First-principles data

When BaB₂C₄ [Ama2] is calculated with r²SCAN, the mean atomic volume is 13.3 Å^3/atom.

When Cu₂Zn₃S₄ [Cm] is calculated with r2SCAN+rVV10, the mean atomic volume is 18.5 Å^3/atom.

When BiOF [P42/m] is calculated with r²SCAN, the mean atomic volume is 18.4 Å^3/atom. Measurements on BiOF (P4/nmm) find a volume of 14.57 Å³/atom (diffraction).

When Cu₂Hg₂SiSe₅ [P2₁2₁2] (without spin polarization) is calculated with r2SCAN+rVV10, the mean atomic volume is 23.3 Å^3/atom.

We ran r²SCAN on ZnNbF₆ [P-1] and found that its mean atomic volume is 13.7 Å^3/atom.

We ran r²SCAN on VN [P-62m] and found that its mean atomic volume is 9.2 Å^3/atom. In experiments on VN (Fm-3m), the volume is 8.79 Å³/atom (diffraction).

We ran r²SCAN on BaPd₃Si₅ [Amm2] and found that its mean atomic volume is 18.8 Å^3/atom.

We ran r²SCAN on Mg₂InRuO₆ [R3] and found that its mean atomic volume is 10.9 Å^3/atom.